Computed values

According to r2SCAN, a substitutional Ge dopant (Ge_{Ag}) in 2H-Ag (1 out of 36) has a lattice constant a of 2.904 Å, a lattice constant c of 4.745 Å, a mean distance from the doped site to its 12 nearest neighbours of 2.904 Å and a change in volume per atom of -0.279 %.
According to PBE, GaInPAs (#160) has a lattice constant a of 4.143 Å and a lattice constant c of 20.30 Å.
According to r2SCAN, substitutional P on the C site (P_{C}) in Hf3CN2 (#12) (1 out of 5) has a lattice constant a of 5.650 Å, a lattice constant b of 9.777 Å, a lattice constant c of 3.262 Å, a mean distance from the doped site to its 6 nearest neighbours of 2.433 Å and a change in volume per atom of 2.912 %.
At the LDA level, a sheet of NbSSe shows a lattice constant a of 3.341 Å, a mean distance to the nearest neighbour of 2.484 Å, a height between the outermost atoms of 3.194 Å and a mean distance from S to its 3 nearest neighbours of 2.440 Å.
According to r²SCAN+D3(BJ), Bi2MnTe4 (#166) has a lattice constant a of 4.310 Å, a lattice constant c of 41.56 Å, a density of 7.325 g/cm³, a mean distance to the nearest neighbour of 2.988 Å and a mean spacing of the layers of 13.85 Å. In the lab, it shows a = 4.334, c = 40.931 Å (room-temperature powder XRD).
According to PBEsol, NiCu2 (Fmmm) has a lattice constant a of 3.531 Å, a lattice constant b of 3.531 Å, a lattice constant c of 10.61 Å, a density of 9.326 g/cm³, a mean distance to the nearest neighbour of 2.482 Å and a mean distance from Cu to its 12 nearest neighbours of 2.504 Å.
According to PBEsol, CoW2B2 (#71) has a lattice constant a of 3.165 Å, a lattice constant b of 4.529 Å, a lattice constant c of 7.049 Å, a density of 14.73 g/cm³, a mean distance to the nearest neighbour of 2.091 Å and a shortest distance between two atoms of 1.872 Å. As measured, it has a = 3.177 Å (quoted experimental cell, on the paper's own axes).
According to PBEsol, fluorite-type MgF2 has a lattice constant a of 4.937 Å, a density of 3.439 g/cm³, a mean distance to the nearest neighbour of 2.138 Å and a mean distance from Mg to its 8 nearest neighbours of 2.138 Å. Experiment gives MgF2 (sellaite, P42/mnm) a density of 3.18 g/cm³.
At the r2SCAN level, Al3CuNiCo (#38) shows a lattice constant a of 2.846 Å, a lattice constant b of 4.083 Å, a lattice constant c of 12.31 Å, a density of 6.086 g/cm³, a mean distance to the nearest neighbour of 2.464 Å and a shortest distance between two atoms of 2.456 Å.
According to PBE+D3(BJ), substitutional Sb on the Se site (Sb_{Se}) (site 2 of 8) in Hf5S2Se8 (#156) (4.17% Sb doping) has a lattice constant a of 3.690 Å, a lattice constant c of 30.11 Å, a mean distance from the doped site to its 3 nearest neighbours of 2.880 Å and a change in volume per atom of -0.460 %.
According to rev-vdW-DF2, substitutional Al on the Cd site (Al_{Cd}) in CdGe2SiTe5 (#156) (1 out of 4) has a lattice constant a of 4.116 Å, a lattice constant c of 16.59 Å, a mean distance from the doped site to its 6 nearest neighbours of 2.835 Å and a change in volume per atom of -0.143 %.
At the PBEsol level, 2H-InCuO2 shows a lattice constant a of 3.310 Å and a lattice constant c of 11.54 Å.
According to PBEsol, substitutional N on the C site (N_{C}) in FeSrCO2 (#123) (25% N doping) has a lattice constant a of 3.949 Å, a lattice constant c of 3.604 Å, a mean distance from the doped site to its 2 nearest neighbours of 1.827 Å and a change in volume per atom of -1.311 %.
According to r2SCAN, Al2Rb2As2O7 (#44) has a lattice constant a of 5.448 Å, a lattice constant b of 9.604 Å and a lattice constant c of 8.909 Å.
According to PBE, substitutional Al on the Cd site (Al_{Cd}) (next to 4 S) in Cd2HgS2Se (#156) (1 out of 8) has a lattice constant a of 4.265 Å, a lattice constant c of 10.45 Å, a mean distance from the doped site to its 4 nearest neighbours of 2.336 Å and a change in volume per atom of -0.729 %.
According to PBE, Al3NiRu (#107) has a lattice constant a of 3.090 Å, a lattice constant c of 14.05 Å, a density of 5.957 g/cm³, a mean distance to the nearest neighbour of 2.536 Å and a shortest distance between two atoms of 2.495 Å.
According to PBE, MgZnSe2 (R3m) has a lattice constant a of 4.143 Å and a lattice constant c of 20.37 Å.
According to PBEsol, Sn3SeTe2 (#164) has a lattice constant a of 4.364 Å, a lattice constant c of 10.63 Å, a density of 6.536 g/cm³, a mean distance to the nearest neighbour of 3.059 Å and a shortest distance between two atoms of 2.992 Å.
According to r2SCAN, substitutional P on the O site (P_{O}) in β-TaNO (1 out of 8) has a lattice constant a of 5.027 Å, a lattice constant b of 5.187 Å, a lattice constant c of 5.156 Å, a mean distance from the doped site to its 3 nearest neighbours of 2.441 Å and a change in volume per atom of 2.873 %.
According to PBE, substitutional Sn on the In site (Sn_{In}) (next to 2 N) in In4P2NSb (#25) (6.25% Sn doping) has a lattice constant a of 4.165 Å, a lattice constant b of 4.198 Å, a lattice constant c of 11.75 Å, a mean distance from the doped site to its 2 nearest neighbours of 2.264 Å and a change in volume per atom of 0.251 %.
At the PBE level, SnZn4SiO8 (#216) shows a lattice constant a of 8.521 Å.
At the PBEsol level, ZnCdS2 (#156) shows a lattice constant a of 3.938 Å and a lattice constant c of 13.06 Å.
At the PBEsol level, substitutional N on the C site (N_{C}) in Al2CS (#160) (1 out of 7) shows a lattice constant a of 3.415 Å, a lattice constant c of 17.99 Å, a mean distance from the doped site to its 4 nearest neighbours of 1.979 Å and a change in volume per atom of -1.641 %.
At the PBE level, substitutional Ga on the Si site (Ga_{Si}) in SnSiO4 (#65) (25% Ga doping) shows a lattice constant a of 6.417 Å, a lattice constant b of 6.540 Å, a lattice constant c of 3.019 Å, a mean distance from the doped site to its 6 nearest neighbours of 2.017 Å and a change in volume per atom of 3.530 %.